Compound & Symmetry & System & Method & Remark & net spin moment [μB/atom] & expt. \\
\hline
Mn$_3$Ba$_2$As$_2$O$_2$ & I4/mmm, #139 & - & HSE06 & not the ground state & 1.4 & - \\
Mo$_2$BaF$_8$ & Immm, #71 & (010) slab, d$_{slab}$ = 12.5 Å & HSE06 & not the ground state & 0.5 & - \\
VMg$_2$I$_6$ & C2/m, #12 & - & HSE12 & - & 0.3 & - \\
MnFe4Ni5 & P4/m & (101) surface, 8.9 Å film & r2SCAN & - & 2.0 & - \\
PdCo & P$\bar{6}$m2, #187 & - & LDA & - & 1.1 & PdCo (Fm-3m): saturation moment per atom = 1.16 μB (extrapolated to 0 K and infinite field, magnetic induction) \\
GaMn$_4$C$_2$As & P$\bar{6}$m2, #187 & (11$\bar{2}$0) slab, d$_{slab}$ = 7.3 Å & LDA & - & 0.9 & - \\
Ce$_2$LiO$_3$H & Immm, #71 & - & HSE06 & - & 0.3 & - \\
Ni5Si & P-62m & (10-10) surface, 3.7 Å film & PBEsol & - & 0.3 & - \\
copper molybdate-III & - & (010) slab, d$_{slab}$ = 14.5 Å & BLYP & not the ground state & 0.1 & - \\
CdPdGd & P$\bar{6}$2m, #189 & - & PBEsol & - & 2.4 & net moment = 2.43 μB/atom (give or take 0.1, in a field of 5 T, at 4.2 K, by magnetisation measurements) \\
CoRh$_8$ & I4/mmm, #139 & (001) slab, d$_{slab}$ = 3.7 Å & HSE06 & not the ground state & 1.6 & - \\
MgMnF4 & C2/c & (001) surface, 7.3 Å film & HISS & - & 0.8 & - \\
Co$_3$Ir$_4$Ru & P4/mmm, #123 & (110) slab, d$_{slab}$ = 7.5 Å & r2SCAN+rVV10 & doubtful & 1.0 & - \\
RhLiRbF$_6$ & P312, #149 & (11$\bar{2}$0) slab, d$_{slab}$ = 10.5 Å & r2SCAN & - & 0.1 & - \\
VNbTa$_2$N$_4$ & P$\bar{6}$m2, #187 & (11$\bar{2}$0) slab, d$_{slab}$ = 7.2 Å & r2SCAN & doubtful & 0.1 & - \\
manganese selenide & P6$_3$/mmc, #194 & (11$\bar{2}$0) slab, d$_{slab}$ = 9.4 Å & HISS & not the ground state & 2.5 & - \\